## V3Rh (space group Pm-3n)
PBEsol results
calculated energy band gap: 0.00 eV
measured: band gap 0 eV (A15, a metal, no gap)

## CSbV₂ (space group P6₃/mmc, no. 194)
AM05 results
ΔH_f: -0.35 eV per atom

## D024 Pt₃Ti, (10-10) in-plane biaxial strain of +0.5%
r²SCAN results
cell volume per atom: 15.2 Å³ per atom
measured: unstrained Pt3Ti (P-3m1): volume 14.61 Å³/atom (diffraction)

## RuCoNiSi6 (space group Imm2)
MACE-MPA-0 (machine-learned potential) results
cell volume per atom: 13.9 Å³ per atom

## HfSnO4 (space group P4/nmm)
HLE17 results
electron effective mass m*: 0.28 m0

## Al₈As₄GaInP₆ (space group Pm, no. 6)
OFR2 results
absorption edge at α = 10 μm⁻¹: 2.943 eV
optical reflectance for 589 nm light: 30.08 %
refractive index at 589 nm: 3.429
absorption index k at 589 nm: 0.018
refractive index at 193 nm: 1.259
absorption index k at 193 nm: 2.683

## montroydite (HgO) (space group Pnma), -2.4% uniaxial strain along [010]
MS1 results
calculated minimum vertical band gap: 1.684 eV

## AgAsS₄Sr (space group I-4, no. 82), in the BaAgAsS₄ lattice
r2SCANh results
calculated energy band gap: 2.89 eV

## BaGa₆Pd (space group P4/mmm, no. 123)
PBEsol results
ΔH_f: -0.50 eV per atom

## STi (space group P6₃/mmc, no. 194)
r²SCAN results
elastic constant C13: 104.4 GPa
elastic constant C33: 306.0 GPa
elastic constant C44: 165.2 GPa
ν (Hill average): 0.241
longitudinal wave velocity of the polycrystalline aggregate: 7.708 km s⁻¹
isotropic aggregate V_S: 4.503 km s⁻¹

## Au₃SnSr₄ (space group Pmm2, no. 25)
r²SCAN results
ΔH_f: -0.77 eV per atom

## PuSe (space group Pm-3m, no. 221)
vdW-DF2 results
cell volume per atom: 26.3 Å³ per atom
measured: PuSe (Fm-3m): volume 24.05 Å³/atom (diffraction)